Calculated properties

crystal  symmetry  system  theory  V/N [Å^3/atom]  experimental value
Sc3SbTe  Pnma  -  GGA-PBEsol  23.4  -
Ba9W7O27  R-3m  -  r2SCAN meta-GGA  13.9  -
Cs8USn7I8O48  C2  -  r2SCAN meta-GGA  18.9  -
LiY2CuSe4  Pmc21  -  r2SCAN meta-GGA  24.1  -
BaAg2SiS4  I-42m  -  r2SCAN meta-GGA  23.1  -
tapiolite iron(II) tantalate  -  -  r²SCAN+rVV10  11.4  volume = 11.52 Å³/atom (diffraction)
Sr23CePoTe7O48  P-1  -  r²SCANh  14.9  -
Sr3Al2P4  C2/c  -  r2SCAN meta-GGA  24.9  -
LaBiMnO6  P-31c  -  r2SCAN meta-GGA  13.8  -
RbRa27In24OSe19  Cm  -  r2SCAN meta-GGA  37.0  -
Cu5Hg2BeGe2Te10  I-42m  spin-paired calculation  r2SCAN meta-GGA  27.7  -
In2SiTe  I-42d  -  HSE06+D3  30.5  -